We ran PBE+D3(BJ) on Mg3Ag2Te4 (space group P-43m, cubic) (remark: without LO-TO splitting) and found that its top zone-centre optical mode is 271 cm-1.

When α-cristobalite SiO2 (space group P41212, tetragonal) is calculated with PBE+D3, the energy difference ΔE with respect to the P3221 phase is 11.28 meV per atom.

When W2MoGeSi5 (space group Cm, monoclinic) (+1.5% uniaxial strain along [001]) is calculated with optB88-vdW, the mean atomic volume is 14.3 A^3/atom.

When W2MoN3 (space group Imm2, orthorhombic) (+2.4% biaxial strain in the (001) plane) is calculated with r2SCAN meta-GGA, the lattice parameter a is 2.929 Å, the unit-cell edge length b is 17.69 Å, the c lattice constant is 4.881 Å, the ρ is 13.28 g/cm^3, the average distance from each atom to its closest neighbor is 2.171 Å and the smallest first-neighbour distance of tungsten is 2.147 Å.

We ran SCAN on KAlF4 (space group I-4m2, tetragonal) and found that its mean atomic volume is 14.9 A^3/atom. Experimentally, KAlF4 (P4/mbm) has a volume of 13.04 Å³/atom (diffraction).

When AlGaP2O8 (space group C2, monoclinic) is calculated with PBEsol0, the computed bandgap is 7.60 eV.

When ScInAl2N4 (space group P-42m) is calculated with DFT (PBE) (remark: doubtful), the orientationally averaged effective hole mass (harmonic average) is 1.781 mₑ.

We ran DFT (PBEsol) on gamma-TiAl (at 9 GPa) and found that its min. optical phonon freq. at Γ (imag. as negative) is 296.9 cm-1.

When TiWO5 (space group Pm) is calculated with r2SCAN meta-GGA, the Ti-site bond length averaged over the 6 nearest neighbours is 2.001 Å.

We ran r2SCAN meta-GGA on Pb4C3Ge (space group Amm2, orthorhombic) (-1% biaxial strain in the (010) plane) and found that its distance from carbon to the furthest atom in its first coordination sphere is 2.477 Å and its strain perpendicular to the (010) plane is 0.741 %.

When IrRh2Sn (space group I4/mmm, tetragonal) (+3.6% uniaxial strain along [001], other dimensions held) is calculated with MS2, the computed bandgap is 0.00 eV.

When Pb4AsTe2Br (space group P1) (P1 order) is calculated with PET-OMAD-S (machine-learned potential), the mean atomic volume is 31.7 A^3/atom.

We ran GFN1-xTB (tight binding) on AgCuCl2 (space group P3m1, trigonal) and found that its isotropic shear modulus μ (Hill approximation) is 7.57 GPa, its Young's modulus (Voigt–Reuss–Hill average) is 21.56 GPa, its C11 is 53.50 GPa, its C12 is 40.43 GPa and its C13 is 43.34 GPa.

When a 2D sheet of HfPtS4 is calculated with RPBE, the EA is 5.17 eV.

When Hg2AsCl (space group R3m, rhombohedral) is calculated with revPBE+D3(BJ), the electronic density of states near the Fermi level (within about 0.2 eV) is 0.154 states/eV per atom and the Fermi velocity averaged over the Fermi surface is 3.055 10⁵ m/s.

We ran r2SCAN meta-GGA on SnFeGe (space group Ima2, orthorhombic) (spins alternating (110) planes) and found that its electronic density of states near the Fermi level (within about 0.4 eV) is 0.598 states/eV per atom and its maximum local spin moment is 2.345 Bohr magnetons.